First-principles data

1. S7Sn5 [P-3m1, no. 164], +1.6% equibiaxial strain in (0001): rev-vdW-DF2 theoretical VBM–CBM gap 0.00 eV
2. SSe3Zr2, 2D sheet: LDA theoretical VBM–CBM gap 0.53 eV
3. CrOsTa2 [P4/mmm, no. 123]: r2SCAN theoretical VBM–CBM gap 0.00 eV
4. orthorhombic InLaO3: HSE06 theoretical VBM–CBM gap 4.30 eV
5. AgAu5Sb [P4/mmm, no. 123], -1.5% equibiaxial strain in (100): HSE06 theoretical VBM–CBM gap 0.00 eV
6. BaN2Zr [I-42d, no. 122]: PBEsol theoretical VBM–CBM gap 2.19 eV [lab value: BaN2Zr (P4/nmm): band gap = 1.97 eV (polycrystal, optical absorption edge)]
7. CaInLaLi [F-43m, no. 216]: HSE06 theoretical VBM–CBM gap 0.00 eV
8. CNdPRu2 [Cmcm, no. 63]: PBEsol+DMFT (remark: 4f levels left out) theoretical VBM–CBM gap 0.00 eV
9. Ag2CuInS4 [Aem2]: N12 theoretical VBM–CBM gap 0.00 eV
10. Ga2GeIn2O8 [C2/m, no. 12], -2% equibiaxial strain in (001): PBEsol+D3 theoretical VBM–CBM gap 1.61 eV
11. Si6H16O4P2 [P-1]: DD-r2SCANH theoretical VBM–CBM gap 5.90 eV
12. LaMnSb2 [P4/nmm]: EV93 theoretical VBM–CBM gap 0.00 eV
13. Ge3Si8Sn9 [C2, no. 5], -1% uniaxial strain parallel to [001]: r2SCAN (remark: doubtful: the gap is so narrow that the bands may be crossed or inverted) theoretical VBM–CBM gap 0.07 eV
14. Fe2Te3Tl [Cmcm, no. 63], ++−− spin pattern: HSE06 theoretical VBM–CBM gap 0.00 eV
15. HfMo4O16Zr [C2, no. 5], at 10 GPa: r2SCAN theoretical VBM–CBM gap 3.25 eV
16. AsF3 [Ama2, no. 40]: LDA theoretical VBM–CBM gap 4.91 eV
17. InSe [C2/m]: r2SCANh theoretical VBM–CBM gap 2.02 eV [lab value: InSe (phase not stated): band gap = 1.26 eV]
18. BaInSn4 [Immm, no. 71]: PBEsol theoretical VBM–CBM gap 0.00 eV
19. Pb3S2Te [C2/m, no. 12], C2/m site ordering: HSE06 theoretical VBM–CBM gap 0.93 eV
20. Br4GaHg [P-1, no. 2], +3% equibiaxial strain in (001): GW (G0W0@PBE) theoretical VBM–CBM gap 4.23 eV
21. β-Li3TaO4 [C2/c], +2% uniaxial strain along [001]: HSE06 theoretical VBM–CBM gap 6.24 eV [lab value: unstrained Li3TaO4 (C2/c): smallest direct gap = 4.85 eV (diffuse reflectance)]
22. rock-salt PbTe [Fm-3m, no. 225], +3.6% shear deformation between [110] and [001]: HSE06 theoretical VBM–CBM gap 0.91 eV [lab value: unstrained PbTe (cubic, Fm-3m): band gap = 0.31 eV (298 K)]
23. Cs2O [Pnma, no. 62]: HSE06@PBE theoretical VBM–CBM gap 3.08 eV [lab value: Cs2O (R-3m): band gap = 2.0 eV]
24. C12H12Br2Cl2AuN2 [P-1], +2.4% uniaxial strain along [100], other dimensions held: BEEF-vdW theoretical VBM–CBM gap 0.00 eV